Simulation summary

crystal; space group; system; theory; remark; result; measured
InSc3N4; P-43m, no. 215; +0.5% (111) biaxial strain; mBJ; -; calculated smallest direct gap 3.407 eV; -
Zn3HgS4; P3m1, no. 156; +1.12% shear, axes [1-100] and [11-20]; DFT-r2SCAN; -; "direction-averaged hole mass mh (harmonic mean) 0.614 m₀; strain energy 0.220 meV/atom; shear stress σs 0.298 GPa"; -
PdIrGe2; Pmc21, no. 26; -; optB88-vdW; -; volume per atom 16.5 Å³ per atom; -
norsethite MgBaC2O6; R-3m, no. 166; R-3m starting geometry; DFT (LDA); -; E_f -2.47 eV atom⁻¹; formation enthalpy = -2351 kJ/mol (powder, 298.15 K, temperature dependence of the solubility product)
β′-MgAg; -; -; DFT-r2SCAN; -; bulk modulus 72 GPa; bulk modulus = 67.6 GPa (beta', single crystal, 150 K, from single-crystal elastic constants)
boron nitride; Fmm2, no. 42; -; PET-MAD-S 1.6 (machine-learned potential); doubtful: it includes the strain energy of another functional's geometry; relative total energy (P63/mmc phase taken as zero) -7.14 meV/atom; -
ZnMg2O3; P-3m1, no. 164; +1% (11-20) biaxial strain; PET-MAD-S 1.6 (machine-learned potential); -; "strain energy 2.169 meV/atom; mean in-plane stress (negative in compression) 3.564 GPa"; -
alpha-quartz SiO2; P3221; -; DFT (LDA); -; relative total energy (C2221 phase taken as zero) -29.09 meV/atom; -
Al2Ni5Pt; R-3m, no. 166; under 4 GPa; DFT-PBEsol; -; volume per atom 11.5 Å³ per atom; -
Hf2MgO5; Cmcm, no. 63; constrained to the MgTi2O5 lattice; DFT-PBE; -; calculated electronic band gap 5.35 eV; -
TiHfSi2; P21/m, no. 11; +1.2% (001) biaxial strain; DFT-r2SCAN; -; volume per atom 16.1 Å³ per atom; -
Ge9Si; R3m, no. 160; under uniaxial strain of -1% in the [11-20] direction; Tersoff (force field); -; "strain energy 1.036 meV/atom; uniaxial tensile stress (negative in compression) -1.459 GPa"; -
Mn2Li2PAs; P4mm, no. 99; -; MACE-MPA-0 (machine-learned potential); -; "GH 47.66 GPa; Hill-averaged Young's modulus 117.0 GPa; Poisson's ratio (Voigt–Reuss–Hill average) 0.228; polycrystalline longitudinal sound velocity 5.532 km s⁻¹; transverse elastic wave velocity in the polycrystal 3.284 km s⁻¹; Debye temperature derived from elastic moduli 445.2 K"; -
lithium metathiogermanate; Cc, no. 9; +1.12% shear, axes [001] and [010]; DFT (LDA); -; electron effective mass m* 0.52 m₀; -
Co9Mg2Sr; P63/mmc, no. 194; -; DFT-PBE; -; calculated band gap on the k-point mesh, which may exceed the true gap (0 if below 0.1 eV) 0.00 eV; -
cubic silicon nitride; -; -; WC; -; electron effective mass m* 0.38 m₀; Si3N4 (amorphous): electron mass = 0.5 m_e (film, approximate value)
Hf5NbN6; P-3m1; -1% biaxial strain in the (0001) plane; PET-OMAD-S (machine-learned potential); -; "strain energy 2.928 meV/atom; mean in-plane stress (negative in compression) -4.128 GPa"; -
CoCu; Pm-3m; -; DFT-PBE; -; net magnetic moment μ 0.73 μB per atom; -
V3ErLiO8; P3m1, no. 156; -; DFT-r2SCAN; 4f levels left out; calculated band gap on the k-point mesh, which may exceed the true gap (0 if below 0.1 eV) 0.41 eV; -
MoWTe4; C2/m, no. 12; -; rev-vdW-DF2; -; "shortest W nearest-neighbour distance 2.733 angstrom; d_max from W to its first coordination shell 2.737 angstrom"; -
TaGe; P63/mmc, no. 194; -; DFT-PBE; -; lowest zone-center optical phonon frequency (negative if imaginary) 37.06 cm^-1; -
GaIn3Se4; P3m1, no. 156; under uniaxial strain of -1% in the [0001] direction; r²SCAN+D3(BJ); -; direction-averaged hole mass mh (harmonic mean) 0.191 m₀; -
bismuth antimonide; Fm-3m, no. 225; -; PBEsol+D3(BJ); doubtful; "DOS within ~0.2 eV of EF 0.246 states/eV per atom; Fermi-surface average of vF 6.829 10⁵ m/s"; -
WP2; C2/m; at 3 GPa; DFT-r2SCAN; -; "d_max from P to its first coordination shell 2.741 angstrom; ΔV/V -1.497 %"; -